formula	space group	system	measured	theory	remark	result
scandium tantalate (ScTaO<sub>4</sub>)	I4<sub>1</sub>/a, #88	-	-	GGA-PBEsol	-	electron effective mass m* 1.64 m_e
Sc<sub>3</sub>RhIn<sub>3</sub>Sn<sub>2</sub>	P-62m, #189	(10-10) surface, 12.7 Å film	-	HISS	-	N(E) within ~0.2 eV of E<sub>F</sub> 0.336 states/eV per atom
strontium titanate (SrTiO<sub>3</sub>)	Imma, #74	N dopant on an O site (NO) (5-fold site), 16.7% N	-	HSE	-	calculated HOMO-LUMO gap 0.320 eV; net spin magnetisation per cell 1 μ_B; max. atomic spin moment m<sub>s</sub> 0.550 μ_B
YCuS<sub>2</sub>	P2<sub>1</sub>2<sub>1</sub>2<sub>1</sub>, #19	(001) surface, 6.2 Å film	-	r²SCAN	-	γ<sub>surf</sub> 0.6 J m⁻²
MnFeGe	Pnma	(100) surface, 12.8 Å film	-	HSE	-	net spin moment 2.0 μ_B/atom
Mo2S3Te	C2/m	sheet, 1 layer	-	HLE17	-	calculated direct band gap 1.466 eV
Zr<sub>6</sub>ZnSb<sub>2</sub>	P-62m, #189	(10-10) surface, 6.6 Å film	-	GGA-PBEsol	-	calculated bandgap energy 0.0 eV
ordered In<sub>0.6</sub>Al<sub>0.4</sub>P	Cm, #8	-	In0.6Al0.4P (alloy, P63mc): band gap = 2.23 eV (nanostructure, 300 K, photoluminescence)	HSE	-	calculated largest spacing between adjacent energy levels near the Fermi level 2.178 eV; calculated HOMO-LUMO gap 2.178 eV
VMn<sub>3</sub>Te<sub>8</sub>	-	neutral vanadium on the Te site (next to 3 Mn) in a sheet, 36-atom cell	-	r2SCAN+rVV10	doubtful: the moment doesn't fit the electron count, so bands are partly filled on this k-mesh	net spin magnetisation per cell 37.38 μ_B; max. atomic spin moment m<sub>s</sub> 3.886 μ_B
Mg<sub>3</sub>Y<sub>3</sub>PdCu<sub>2</sub>	P-62m, #189	(10-10) surface, 12.8 Å film	-	v2-sregTM	-	E<sub>vac</sub> − E<sub>F</sub> 3.2 eV
K2Cu3Se4O12	P-1	neutral Se vacancy (site 1 of 2), 42-atom cell	-	HSE	doubtful	calculated largest spacing between adjacent energy levels near the Fermi level 2.039 eV
famatinite-type Cu<sub>3</sub>SbSe<sub>4</sub>	-	As dopant on a Cu site (AsCu) (site 1 of 2), 1 in 12	-	PET-OMat-S (machine-learned potential)	-	substitution energy E<sub>sub</sub> 1.3 eV
CdZn<sub>4</sub>S<sub>2</sub>Se<sub>3</sub>	Imm2, #44	(100) surface, 5.9 Å film	-	GGA-PBEsol	-	calculated bandgap energy 1.9 eV
Ba<sub>2</sub>GeO<sub>2</sub>S<sub>2</sub>	P2<sub>1</sub>/m, #11	-	-	r2SCAN+D3(BJ)	-	electron effective mass m* 0.58 m_e
Pt<sub>2</sub>In<sub>3</sub>	P-3m1, #164	Rh dopant on a Pt site (RhPt), 1 in 12	-	r²SCAN	-	N(E) within ~0.4 eV of E<sub>F</sub> 0.246 states/eV per atom
NaTiS2	-	(11-20) film, about 10 Å thick, with K for the outermost Na	-	HSE	-	calculated bandgap energy 0.0 eV
La<sub>3</sub>Ni<sub>2</sub>N<sub>3</sub>P<sub>2</sub>	I4/mmm, #139	neutral vacancy on the N sublattice (VN) (next to 6 La), 50-atom cell, from the pure elements	-	r²SCAN	-	E<sub>form</sub> 2.8 eV
Nb<sub>4</sub>ZnSnC<sub>2</sub>	P-6m2, #187	(11-20) surface, 7.9 Å film	-	HSE	-	N(E) within ~0.2 eV of E<sub>F</sub> 0.459 states/eV per atom
Ti<sub>3</sub>Hf<sub>2</sub>C<sub>2</sub>N<sub>3</sub>	Imm2, #44	neutral vacancy on the N sublattice (VN) (site 2 of 3), 50-atom cell	-	r²SCAN	-	average outward breathing displacement of the defect's nearest neighbours 0.088 Å; maximum atomic displacement in the host lattice 0.127 Å
NbMnAu<sub>2</sub>	P4/mmm, #123	neutral H interstitial (H<sub>i</sub>), 32-atom cell	-	GGA-PBEsol	-	N(E) within ~0.4 eV of E<sub>F</sub> 0.715 states/eV per atom; net spin magnetisation per cell 0.000 μ_B; max. atomic spin moment m<sub>s</sub> 3.759 μ_B
HgZn<sub>3</sub>SeTe<sub>3</sub>	R3m, #160	Al dopant on a Hg site (AlHg) (site 2 of 2), 16.7% Al	-	LDA	-	calculated HOMO-LUMO gap 0.000 eV
Pb<sub>3</sub>CdSeTe<sub>3</sub>	Pmmm, #47	neutral Pb on the Te site (PbTe) (site 1 of 2), 32-atom cell	-	r²SCAN	doubtful: the moment doesn't fit the electron count, so bands are partly filled on this k-mesh	net spin magnetisation per cell 0.999 μ_B; max. atomic spin moment m<sub>s</sub> 0.202 μ_B
tetragonal silicon disulfide	I-42d, #122	vanadium dopant on a Si site, 1 in 8	-	optB88-vdW	-	net spin magnetisation per cell 1 μ_B; max. atomic spin moment m<sub>s</sub> 1.007 μ_B
Sr<sub>4</sub>NiO<sub>6</sub>	R-3c, #167	neutral vacancy on the Sr sublattice (VSr) (6-fold site), 44-atom cell, from the pure elements	-	r2SCAN+rVV10	-	E<sub>form</sub> 7.9 eV
HfGe2SiO8	C2/m	-	-	DD-RSH-CAM	-	calculated largest spacing between adjacent energy levels near the Fermi level 6.045 eV; calculated HOMO-LUMO gap 6.045 eV
AgPdAu<sub>2</sub>Sn<sub>16</sub>	P2, #3	-	-	rMS-RPBEl	doubtful: it includes the strain energy of another functional's geometry	ΔE<sub>f</sub> -0.1 eV per atom
Sr<sub>3</sub>SbBr<sub>3</sub>	Pm-3m, #221	neutral vacancy on the Sb sublattice (VSb), 28-atom cell, from the pure elements	-	r²SCAN	-	E<sub>form</sub> 4.5 eV
Mg2PbS3	-	(11-20) film, about 8 Å thick (on the ordered crystal's own axes), with Zn for the outermost Pb	-	HSE03	-	calculated bandgap energy 1.9 eV
ZrPdSn	Pnma	-	ZrPdSn (F-43m): volume = 21.05 Å³/atom (diffraction)	GGA-PBEsol	-	cell volume per atom 19 Å³ per atom
ordered Mg<sub>0.5</sub>Hg<sub>0.5</sub>Te	P3m1, #156	-	-	HSE	-	cell volume per atom 35 Å³ per atom
La2NiIn10	I4/mmm	neutral La vacancy, 26-atom cell, from the pure elements	-	MACE-MPA-0 (machine-learned potential)	-	E<sub>form</sub> 2.2 eV
NaLiTe	Pnma, #62	-	-	r²SCAN	-	calculated largest spacing between adjacent energy levels near the Fermi level 3.206 eV; calculated HOMO-LUMO gap 3.206 eV